* monoclinic TlZnI3 in C2/m: AK13 effective mass of electrons 1.07 m₀
* rhombohedral ordered Ge0.125Si0.875 in R-3m, +0.8% biaxial strain in the (0001) plane: GFN1-xTB (tight binding) density of electronic states g(E) within roughly 0.2 eV on either side of the Fermi level 0.707 states/eV per atom, energy difference ΔE with respect to the unstrained lattice 1.756 meV atom⁻¹, average of the two in-plane principal stresses (tension taken as positive) 1.502 GPa
* triclinic C16H4Cl4N4 in P-1, +1% biaxial strain in the (010) plane: PET-OMAD-S+D3(BJ) (machine-learned potential) (remark: doubtful: it relaxed to a cell whose proportions differ from the given one's by over 8%) energy difference ΔE with respect to the unstrained lattice 0.104 meV atom⁻¹, average of the two in-plane principal stresses (tension taken as positive) 0.091 GPa
* L10 NiPt in P4/mmm, +3% shear strain between [001] and [100]: LDA (VWN) magnetic moment 0.4 Bohr magnetons per atom [experiment: unstrained NiPt (disordered, Fm-3m): saturation moment per atom 0.25 μB (disordered, vibrating sample magnetometer)]
* WInOBr4 in C2/m: rev-vdW-DF2 shortest W–neighbor distance in the first coordination shell 1.904 angstrom, maximum first-shell bond length around tungsten 1.904 angstrom
* orthorhombic Sr3GeH2 in Cmcm: DFT-PBEsol calculated min. direct gap 0.259 eV
* Ti4Ru5Al in P4/mmm, +2.4% uniaxial strain along [100]: SevenNet-l3i5 (machine-learned potential) volume per atom 15 Å^3/atom
* BaRu2SbP in I4mm: DFT-r2SCAN compression modulus 78 GPa
* tetragonal Cu3Pb in I4/mmm: PET-OMat-S (machine-learned potential) volume per atom 16 Å^3/atom
* CdSnP2 chalcopyrite, +1% biaxial strain in the (100) plane: DFT-r2SCAN directionally averaged hole effective mass (harmonic mean) 0.149 m₀, energy difference ΔE with respect to the unstrained lattice 1.248 meV atom⁻¹, average of the two in-plane principal stresses (tension taken as positive) 0.845 GPa
* chalcopyrite MgSiP2, -4.5% uniaxial strain along [110], other dimensions held: DFT-HSE06 calculated min. direct gap 1.956 eV, directionally averaged hole effective mass (harmonic mean) 0.378 m₀, energy difference ΔE with respect to the unstrained lattice 18.85 meV atom⁻¹, applied uniaxial stress (σ > 0 for tension) -6.539 GPa [experiment: unstrained MgSiP2 (chalcopyrite, I-42d): band gap 2.34 eV (UV-vis-NIR transmittance)]
* tetragonal YMn2P2 in I4/mmm: DFT-PBEsol density of electronic states g(E) within roughly 0.2 eV on either side of the Fermi level 0.770 states/eV per atom, spin polarisation near the Fermi level -34.47 %, max. atomic spin moment ms 0.732 μB, magnetocrystalline anisotropy energy (positive for an easy axis) 0.002 meV atom⁻¹, magnetocrystalline anisotropy energy density (positive for an easy axis) 0.022 MJ/m³, M_orb for the most magnetic atomic species 0.005 μB
* rhombohedral CdHg2S2Se in R3m, -1.5% biaxial strain in the (0001) plane: WC energy difference ΔE with respect to the unstrained lattice 3.267 meV atom⁻¹, average of the two in-plane principal stresses (tension taken as positive) -1.292 GPa
* Ca2CrO4 in I4/mmm, no spin: DFT-HSE06 calculated band gap Eg 0.0 eV
* trigonal Cu2FeAlO4 in P-3m1: DFT-HSE06 max. atomic spin moment ms 1.040 μB
* tetragonal Ag2AuAl in P4/mmm: SOGGA elastic tensor component C13 124.6 GPa, elastic tensor component C33 145.7 GPa, elastic tensor component C44 52.49 GPa, polycrystalline Poisson's ratio ν (Hill average) 0.382, polycrystalline longitudinal elastic wave velocity vl 3.988 km s⁻¹, S-wave velocity of the polycrystalline material 1.745 km s⁻¹
* ZnGeO3 ilmenite, +3% shear strain between [1-100] and [0001]: DFT-PBEsol energy difference ΔE with respect to the unstrained lattice 0.821 meV atom⁻¹, shearing stress (τ) 0.853 GPa
* trigonal Hf2SnS5Se in P3m1, +3% biaxial strain in the (0001) plane: rev-vdW-DF2 effective mass of electrons 0.62 m₀
* tetragonal Tl2NaSbO4 in I-4: DFT-HSE06 ΔEf -1.1 eV atom⁻¹
* A15 V3Ir in Pm-3n, +3% shear strain between [110] and [001]: DFT-r2SCAN average nearest-neighbor distance 2.446 angstrom, shortest Ir–neighbor distance in the first coordination shell 2.640 angstrom, maximum first-shell bond length around iridium 2.684 angstrom
* monoclinic Hf8Ni4As3P in Cm: DFT-HSE06 (remark: doubtful: it includes the strain energy of another functional's geometry) ΔEf -0.9 eV atom⁻¹
* rhombohedral AuCuF6 in R-3: DFT (LDA) (remark: doubtful: the gap is so narrow that the bands may be crossed or inverted) calculated min. direct gap 0.169 eV
* Ti2InAl in P4/mmm, +1.6% biaxial strain in the (100) plane, other dimensions held: DFT (LDA) density of electronic states g(E) within roughly 0.2 eV on either side of the Fermi level 0.827 states/eV per atom, mean Fermi velocity ⟨vF⟩ 3.138 10⁵ m/s, energy difference ΔE with respect to the unstrained lattice 7.438 meV atom⁻¹, average of the two in-plane principal stresses (tension taken as positive) 4.269 GPa
* orthorhombic BaFeNiP2 in F222: MACE-MPA-0 (machine-learned potential) ΔEf -0.8 eV atom⁻¹
* B2 NiTi in Pm-3m, at 16 GPa: DFT (LDA) 589 nm reflectivity 30.60 %, index of refraction at 589 nm 2.629, extinction coefficient k at 589 nm 1.408, index of refraction at 193 nm 0.727, extinction coefficient k at 193 nm 2.262
* monoclinic ordered Al2S0.5Se2.5 in C2/m: DFT-HSE06 (remark: doubtful: it includes the strain energy of another functional's geometry) ΔEf -0.9 eV atom⁻¹
* orthorhombic ordered Ge1.5Si1.5C2 in Imm2, +0.75% shear strain between [010] and [100]: OFR2 density of electronic states g(E) within roughly 0.2 eV on either side of the Fermi level 0.126 states/eV per atom
* CuBSSe in Cc, at 8 GPa: DFT-PBEsol volume per atom 14 Å^3/atom
* tetragonal HfTi4MoSi4 in P4/m, -1.2% uniaxial strain along [110]: MACE-MPA-0 (machine-learned potential) volume per atom 15 Å^3/atom
* Li4Sr4Bi3Sb in I4mm, +1.5% uniaxial strain along [100]: GLLB-SC directionally averaged hole effective mass (harmonic mean) 0.247 m₀
* tetragonal MoFeIr2 in P4/mmm: DFT (LDA) ΔEf -0.2 eV atom⁻¹
* orthorhombic W3Nb3Pt2 in Pmm2: DFT-HSE06 ΔEf -0.2 eV atom⁻¹